Computed values

Calculations on Fe₂Co₃PtNi₂ [No. 47] (-3% biaxial strain in the (001) plane) with EAM (force field) yield an average volume per atom of 11.2 Å3/atom.
With r2SCAN meta-GGA, we obtain for PbSi₃C₂Ge₂ [No. 6] an average volume per atom of 17.2 Å3/atom.
Calculations on Pb₂HfTiO₆ [No. 14] with SevenNet-0+D3(BJ) (machine-learned potential) yield an average volume per atom of 13.1 Å3/atom.
Calculations on Zn₃SSe₂ [No. 156] with SevenNet-l3i5 (machine-learned potential) yield an average volume per atom of 27.8 Å3/atom.
With AM05, we obtain for wurtzite CuI [No. 186] an average volume per atom of 26.4 Å3/atom. In the lab, it shows a volume of 28.51 Å³/atom (diffraction).
With DFT (PBE), we obtain for Rb₃K₃Ag₂O₂ [No. 115] an average volume per atom of 34.0 Å3/atom.
With PET-OMat-S+D3(BJ) (machine-learned potential), we obtain for BiSbTe₃ [No. 8] (Cm order with 56% unlike pairs) an average volume per atom of 33.0 Å3/atom.
Calculations on AuBeSb [No. 186] with LAK yield an average volume per atom of 21.2 Å3/atom.
With PET-OMAD-S (machine-learned potential), we obtain for CsTlP₂S₆ [No. 44] an average volume per atom of 26.9 Å3/atom.
Calculations on Al₂ScN₃ [No. 156] (+4.5% uniaxial strain along [1-100]) with DFT (PBEsol) yield an average volume per atom of 11.8 Å3/atom.
Calculations on MgS [No. 186] with rSCAN yield an average volume per atom of 22.5 Å3/atom. When MgS (Fm-3m) is measured, the volume is 17.61 Å³/atom (diffraction).
Calculations on TaSi₅C₆ [No. 156] with DFT (PBEsol) yield an average volume per atom of 11.0 Å3/atom.
Calculations on Tl2CoP2O7 [P-421m] with PBE+U yield an average volume per atom of 16.6 Å3/atom.
With DFT (PBE), we obtain for CuZnO₂ [No. 156] an average volume per atom of 12.0 Å3/atom.
Calculations on HMnO₂ [No. 14] (+3% uniaxial strain along [100]) with PET-OMat-S (machine-learned potential) yield an average volume per atom of 9.1 Å3/atom. Experimentally, unstrained HMnO2 (Pnma) has a volume of 8.72 Å³/atom (diffraction).
Calculations on TaWN₂ [No. 25] with r2SCAN meta-GGA yield an average volume per atom of 10.5 Å3/atom.